DFT results

BaSrGe₆ in Fm-3m | PET-MAD-S 1.6 (machine-learned potential) | vL (polycrystal): 3.919 km/s | polycrystalline transverse sound velocity: 2.256 km/s | elastic-constant Debye temperature TD: 260.8 K
CrWMoC2 in R3m, on the lattice of TiWMoC2 | PBE | electronic DOS in a window of about ±0.2 eV centered on the Fermi energy: 0.707 states/eV per atom | degree of spin polarisation around EF: 29.61 % | maximum spin magnetic moment on a single atom: 0.824 Bohr magnetons | Drude plasma energy ħω_p averaged over directions: 3.821 eV | unscreened plasma energy in the basal plane: 4.320 eV | unscreened plasma frequency along c: 2.543 eV
beta-copper(I) tetraiodomercurate(II) in I-42m, (100) plane strained biaxially by +1.2% | MACE-MPA-0 (machine-learned potential) | mean atomic volume: 35.8 Å³/atom; vs measured: unstrained Cu2HgI4 (I-42m): volume = 32.45 Å³/atom (diffraction)
RbCl₃ in I4/mmm | PBEsol (remark: doubtful) | cell length c: 11.84 Å
Hf₂ZrTiO₈ in C222 | HSE06 | calculated Eg: 4.62 eV
CdSnSbBi in Pmm2, (100) plane strained biaxially by -2% | rev-vdW-DF2 | a: 4.576 Å | b lattice parameter: 5.450 Å | cell length c: 4.519 Å | calculated density: 8.278 g/cm³ | mean nearest-neighbor separation: 3.052 Å | shortest Sn–neighbor distance in the first coordination shell: 3.019 Å
Ga₅AlP₆ in P3m1, -0.5% strain applied along the [1-100] axis | PBE | mean lateral strain ε_lat: 0.104 %
ThIr₂Si₂ in P4/nmm, +3% (001) biaxial strain, out-of-plane dimension fixed | SevenNet-0 (machine-learned potential) | softest optical mode frequency at q = 0 (negative if unstable): 21.94 1/cm